Calculated properties

Crystal & Symmetry & System & Functional & Volume per atom [Å³ per atom] & measured \\
\hline
Sr2NiO2F2 & I4/mmm, no. 139 & - & DFT-r2SCAN & 14.1 & - \\
Pd5InAs & P4/mmm & - & DFT-PBEsol & 15.8 & - \\
ordered In0.5Al0.5P0.75As0.25 & P-4m2, no. 115 & uniaxially strained by +3% along [110] & DFT-r2SCAN & 23.8 & - \\
Au6MgAl & Fm-3m, no. 225 & - & EAM (force field) & 17.3 & - \\
Ba2Pt & R-3m, no. 166 & - & DFT-HSE06 & 46.3 & - \\
Ag2Zn4AlSi & P-6m2, no. 187 & - & SevenNet-l3i5 (machine-learned potential) & 17.1 & - \\
IrCuIn4 & P4/mmm, no. 123 & - & OFR2 & 20.8 & - \\
VB2 & R-3m, no. 166 & - & DFT (LDA) & 8.5 & VB2 (P6/mmm): volume = 7.93 Å³/atom (295 K, diffraction) \\
orthorhombic ZnSiN2 & Pna21, no. 33 & - & vdW-DF-cx & 10.4 & - \\
MgCd2Se2Te & Imm2, no. 44 & - & DFT (LDA) & 28.9 & - \\
Ca2MgY3Te3Se3 & Cm, no. 8 & - & DFT-PBEsol & 25.8 & - \\
MoRu3 & Pmmn, no. 59 & - & DFT-PBEsol & 13.8 & - \\
Ca2ScSe3 & C2/m, no. 12 & - & r2SCAN-L & 23.6 & - \\
AlSb & P63/mmc, no. 194 & (0001) plane strained biaxially by +2% & DFT (LDA) & 23.1 & unstrained AlSb (F-43m): volume = 28.86 Å³/atom (diffraction) \\
LaScAs & P4/nmm, no. 129 & - & WC & 24.3 & - \\
Sn5PbC4Ge2 & P1, no. 1 & - & DFT (LDA) & 18.9 & - \\
face-centered cubic Au & - & - & optB86b-vdW & 17.5 & volume = 16.88 Å³/atom (293 K, diffraction) \\
Ag2HgSiSeTe3 & Cm, no. 8 & - & DFT-HSE06 & 30.3 & - \\
In4Ga3P3As4 & R3m, no. 160 & - & PBE0 & 24.8 & - \\
CdIn2GeN4 & I-42m, no. 121 & - & vdW-DF2 & 15.8 & - \\
SrAl2S4 & I422, no. 97 & (110) plane strained biaxially by +0.8% & r2SCAN+D3(BJ) & 23.4 & - \\
TiSiC2 & P63mc, no. 186 & - & DFT-PBEsol & 11.6 & - \\
PdNiAs & P-62m, no. 189 & - & PET-OMat-S (machine-learned potential) & 14.1 & - \\
In2Ge & C2/m & - & HSEsol & 23.5 & - \\